formula, space group, case, experiment, method, remark, result
A15 InNb3, -, "point defect Au_In, with 6.25% gold", -, HSEsol, doubtful: the cell isn't fully relaxed, density of electronic states g(E) within roughly 0.4 eV on either side of the Fermi level 0.950 states/eV per atom
Au3Yb, "Pmmn, orthorhombic", -, volume 18.70 Å³/atom (diffraction), r2SCAN meta-GGA, doubtful, cell volume per atom 20 Å3/atom
CuYSTe(010) slab, "P21/c, monoclinic", d_slab = 11.0 Å, -, r²SCAN+rVV10, -, CBM depth below vacuum 4.7 eV
CoPt3, I4/mmm, "(100) surface, 7.6 Å film", -, MACE-MPA-0 (machine-learned potential), -, surface energy per unit area 2.1 J/m2
SnPdGd, "P-62m, hexagonal", -, -, DFT (PBEsol), -, lattice parameter along the a axis 7.460 Å; c lattice constant 4.007 Å; D_calc 9.864 g/cc; mean NN distance 2.862 Å; mean nearest-neighbour (NN) distance of tin for a coordination number of 4 2.794 Å
Cs2Mo3As3, P-6m2, "Si substituting for As (site 2 of 2), 1 in 12", -, r2SCAN meta-GGA, -, lattice parameter along the a axis 10.86 Å; c lattice constant 4.454 Å; mean distance between the dopant and its 4 nearest neighbours 2.568 Å; volumetric strain based on volume per atom 0.241 %
germanium monotelluride, -, two-dimensional structure, -, HSE06 hybrid DFT, doubtful, CBM depth below vacuum 3.4 eV
Zn10AuPd3Mg2, "Cm, monoclinic", -, -, PET-MAD-S 1.6 (machine-learned potential), -, E_f -0.3 eV/atom
Zn3Al2O6, R3m, "neutral Al interstitial, 44-atom cell, from the pure elements", -, BLYP, doubtful: it includes the strain energy of another functional's geometry, E_form 5.7 eV
Rb2Au2SeTe, Amm2, "(010) surface, 10.5 Å film", -, DFT-LDA, "doubtful: the cells may differ in a second way, such as a distortion that only some of them made, so their differences needn't come from the stated change", ionization potential 4.3 eV
Al2Cu2Ag3(11-20) slab, "R3m, rhombohedral", d_slab = 4.2 Å, -, r2SCAN meta-GGA, -, surface energy per unit area 1.2 J/m2
AlCu4, "I4/m, tetragonal", -, -, r2SCAN meta-GGA, -, E_f -0.2 eV/atom
Zn2AlTe4, P-42m, -, -, rev-vdW-DF2, -, density of electronic states g(E) within roughly 0.4 eV on either side of the Fermi level 0.550 states/eV per atom
SnInAg6, "P-6m2, hexagonal", "neutral point defect Sn_i, calculated in a cell of 24 atoms", -, DFT (PBEsol), doubtful, density of electronic states g(E) within roughly 0.4 eV on either side of the Fermi level 0.267 states/eV per atom
MgVO2, I41/amd, "Mo substituting for V, 1 in 8", -, DFT-LDA, "doubtful: the moment doesn't fit the electron count, so bands are partly filled on this k-mesh", net magnetic moment of the simulation cell (spin only) 1.217 Bohr magnetons; maximum local spin moment 2.723 Bohr magnetons
LaFI2, -, two-dimensional structure, -, HSEsol, -, calculated largest energy gap near the Fermi level 3.735 eV; calculated gap between the highest occupied and lowest unoccupied levels 3.735 eV
LiH2N, "C2/c, monoclinic", "two-dimensional structure, 1 ML", -, GW (G0W0@r²SCAN), doubtful, calculated energy gap 6.4 eV
Hf2Co2Au, P4/mbm, -, -, r2SCAN meta-GGA, -, E_f -0.3 eV/atom
Li4Tl2Al2Se5S3, P1, -, -, DFT (PBEsol), -, E_f -0.9 eV/atom
AlRuCrHf, "F-43m, cubic", -, -, r2SCAN meta-GGA, -, total magnetic moment per atom 0.8 μB/atom
Re3Ru, Imm2, "(100) surface, 6.8 Å film", -, r2SCAN meta-GGA, -, mean NN distance 2.570 Å; slab thickness d between the centres of the outermost atoms 5.320 Å; minimum atomic pair distance r_min 2.536 Å
IrCo3Ta4Ge4, "R3m, rhombohedral", -, -, r2SCAN meta-GGA, -, alloy formation enthalpy from the P-43m parent compounds TaCoGe and TaIrGe 14.63 meV per atom
stannic oxide(001) slab, "Pnma, orthorhombic", d_slab = 11.3 Å, -, rigid-ion Morse (force field), -, surface energy per unit area 1.3 J/m2
PtMoHf2Si2, "Pmc21, orthorhombic", "point defect Sn_Si (site 1 of 2), substitution level 1/8", -, r2SCAN meta-GGA, -, density of electronic states g(E) within roughly 0.4 eV on either side of the Fermi level 0.532 states/eV per atom